{"compound": "MnTe2", "space_group": "P-3m1", "experiment": "MnTe2 (Pa-3): formation enthalpy = -124.7 kJ/mol (powder, 298 K, EMF with liquid electrolyte)", "method": "r2SCAN", "formation energy [eV per atom]": -0.40}
{"compound": "AgCuHgSiTe4", "space_group": "I-4, No. 82", "method": "r2SCAN", "formation energy [eV per atom]": -0.15}
{"compound": "CuCdAl3Sb2Te3", "space_group": "Imm2, No. 44", "method": "r2SCAN+rVV10", "formation energy [eV per atom]": -0.31}
{"compound": "copper nickel oxide (CuNi6O12)", "space_group": "I41/amd, No. 141", "method": "r2SCAN", "formation energy [eV per atom]": -0.92}
{"compound": "lithium barium iron arsenide (Li2Ba3Fe4As6)", "space_group": "Fmmm, No. 69", "method": "r2SCAN", "formation energy [eV per atom]": -0.83}
{"compound": "MgBi2 intermetallic", "space_group": "Cmcm, No. 63", "method": "r2SCAN+rVV10", "formation energy [eV per atom]": -0.04}
{"compound": "MoTc4Si3", "space_group": "I4/mcm", "method": "r2SCAN", "formation energy [eV per atom]": -0.42}
{"compound": "zirconium tin oxide (ZrSn2O6)", "space_group": "Cmmm, No. 65", "method": "r2SCAN", "formation energy [eV per atom]": -2.47}
{"compound": "rubidium bismuth molybdenum oxide (RbBiMo2O8)", "space_group": "P21/c, No. 14", "method": "r2SCAN", "formation energy [eV per atom]": -2.06}
{"compound": "Cd2Hf2(CN2)3N2", "space_group": "R-3m, No. 166", "method": "r2SCAN", "formation energy [eV per atom]": -0.62}
{"compound": "LaBi2", "space_group": "I4/mmm", "method": "r2SCAN+rVV10", "formation energy [eV per atom]": -0.70}
{"compound": "Cs4Te3S3", "space_group": "P1, No. 1", "method": "r2SCAN", "formation energy [eV per atom]": -0.98}